ErCoO3 (Pnma): calculated and measured properties

### Volume
| source | value | notes |
|---|---|---|
| r2SCAN+rVV10 | 9.94 Å³/atom | calculated |
| r²SCAN | 10 Å³/atom | calculated |
| r2SCAN+U | 10.03 Å³/atom | calculated |
| PBE+U | 10.29 Å³/atom | calculated |
| expt. | 10.20 Å³/atom | diffraction |